Calculated properties

BaZnTiSe4 (space group P4/nbm)
functional: MACE-MPA-0 (machine-learned potential)
atomic volume: 31.3 Å^3/atom

Ag3CuCo2Sn2 (space group R-3m), neutral Sn vacancy, 32-atom cell
functional: PBEsol
mean radial shift ⟨Δr⟩ of the defect's first neighbours (negative if inward): -0.082 Å
greatest distance moved by any host atom: 0.407 Å

(010) Mg2ZnSi surface (space group Amm2), d_slab = 9.7 Å
functional: MS-PBEl
remark: doubtful
density of states N(E) averaged over approximately E_F ± 0.2 eV: 0.316 states/eV per atom

(110) TiNbV surface (space group P4/nmm), d_slab = 8.9 Å
functional: LDA
remark: doubtful: it includes the strain energy of another functional's geometry
surface energy σ: 2.24 J/m²

CdCl2 (space group R-3m), sheet, 5 layers
functional: HSE06@PBE
calculated E_g^dir: 4.938 eV
observed: bulk CdCl2 (R-3m): band gap = 6.4 eV (single crystal, near-normal-incidence reflectance)

(110) In2PBi surface (space group I-42d), d_slab = 4.5 Å
functional: LDA
electron affinity: 3.74 eV

CdHgZn2S4 (space group I-4), point defect V_{Cd}^{0}, 32-atom host supercell, chemical potentials taken from the elemental phases
functional: r2SCAN
E_form: 4.12 eV

La3FeC3 (space group Cmcm)
functional: BLYP
density of states N(E) averaged over approximately E_F ± 0.4 eV: 0.624 states/eV per atom
spin polarization near the Fermi level: -0.38 %
largest single-site spin moment (m_max): 0.558 μ_B

Nb2Ru (space group P-3m1), (10-10) surface, 15.6 Å film
functional: MS1
remark: doubtful: it includes the strain energy of another functional's geometry
surface energy σ: 2.77 J/m²

(10-10) Co3Ni3Cu surface (space group P6_3/m), d_slab = 11.3 Å
functional: LDA
net spin moment: 0.99 μ_B/atom

MnMoP2 (space group P63/mmc), (11-20) surface, 4.8 Å film
functional: r2SCAN
net spin moment: 0.84 μ_B/atom

(110) Sr2MgBi2 surface (space group Cmc2_1), d_slab = 9.4 Å
functional: optPBE-vdW
electron affinity: 2.89 eV